DFT results

At the DFT (LDA) level, NbC (Cmcm) shows a density of states within about 0.2 eV of the Fermi level of 0.366 states/eV per atom and a mean Fermi velocity of 5.403 10⁵ m/s.

According to DFT-PBEsol, RbSnInBr₄Cl₂ (C2) has a volume of 36.4 Å³/atom.

According to DFT-PBEsol, NiAs-type AlP (P6₃/mmc) (at 4 GPa) has a lowest optical phonon at the zone centre (negative if imaginary) of 208.1 cm⁻¹.

According to DFT-PBEsol, chalcopyrite BeSiN₂ (biaxial ε_∥ = -1%, (110) plane) has a volume of 8.2 Å³/atom. As measured, unstrained BeSiN2 (Pna21) has a volume of 8.36 Å³/atom (diffraction).